Relaxed structures from a DFT study of As on Si's site in Si2CN4 (Aea2)

They can include metastable forms and reference structures, such as a clean host or a free molecule. Learned potentials proposed many of the starting structures, and made any amorphous part.

A periodic cell (AsC12N48Si23, charge -2, atomic moments summing to 0.6 μB), relaxed in r2SCAN with forces of up to 0.31 eV/Å left:
84
Lattice="10.9346 0 0 5.4673 -6.963 -7.2743 5.4673 6.963 -7.2743" pbc="T T T"
C 16.371 0.049 -14.37
C 10.793 -0.303 -13.386
N 10.757 0.64 -12.654
N 19.263 -1.225 -11.892
N 13.701 -1.148 -11.935
C 19.046 -0.038 -11.904
C 13.68 0.061 -11.853
N 18.742 1.129 -11.848
N 13.678 1.256 -11.697
Si 13.151 -4.109 -9.754
Si 15.865 -2.743 -9.755
Si 8.792 4.146 -9.77
Si 7.638 -4.119 -9.71
Si 10.406 -2.813 -9.748
Si 11.524 2.825 -9.732
Si 16.957 2.9 -9.732
Si 14.244 4.183 -9.702
N 10.778 -1.176 -9.54
N 16.179 -1.101 -9.474
C 10.96 0.016 -9.523
C 16.38 0.086 -9.494
N 11.14 1.205 -9.412
N 16.57 1.277 -9.448
N 17.047 -3.745 -9.089
N 11.64 -3.76 -8.994
N 8.91 -3.19 -8.988
N 14.335 -3.106 -9.014
N 7.55 3.225 -8.992
N 13.035 3.177 -8.964
N 10.294 3.799 -8.986
N 15.761 3.858 -8.953
As 16.476 -4.79 -7.534
Si 11.472 -4.097 -7.311
Si 8.741 -2.844 -7.284
Si 14.229 -2.847 -7.305
Si 7.699 2.831 -7.321
Si 13.15 2.811 -7.291
Si 10.42 4.176 -7.314
Si 15.917 4.197 -7.264
N 11.007 -5.713 -7.076
N 8.388 -1.17 -7.149
C 8.261 0.023 -7.135
N 8.145 1.228 -7.07
N 10.792 5.81 -7.062
N 13.854 -1.214 -7.005
C 13.652 -0.026 -7.039
N 13.44 1.164 -7.007
N 5.39 5.768 -6.996
N 13.004 -3.83 -6.571
N 15.717 -3.272 -6.598
N 10.342 -3.045 -6.575
N 6.171 3.114 -6.574
N 11.635 3.219 -6.551
N 14.386 3.743 -6.553
N 8.894 3.836 -6.578
N 7.676 -3.807 -6.504
Si 5.013 -2.918 -4.954
Si 13.153 -4.174 -4.884
Si 7.755 -4.111 -4.899
Si 10.437 -2.741 -4.881
Si 6.018 2.777 -4.899
Si 11.455 2.897 -4.864
Si 14.217 4.123 -4.891
Si 8.708 4.222 -4.909
N 5.291 -1.235 -4.756
C 5.486 -0.05 -4.704
N 10.819 -1.108 -4.609
C 10.904 0.093 -4.633
N 5.668 1.146 -4.597
N 10.975 1.297 -4.597
N 7.532 3.184 -4.161
N 10.244 3.927 -4.179
N 6.25 -3.739 -4.1
N 11.669 -3.693 -4.13
N 3.497 -3.27 -4.146
N 8.953 -3.106 -4.093
N 13.001 3.161 -4.143
N 4.798 3.754 -4.145
N 3.004 -1.167 -2.323
C 2.742 0.012 -2.274
C 8.188 0.027 -2.204
N 2.486 1.186 -2.187
N 8.041 1.224 -2.216
N 8.311 -1.171 -2.14
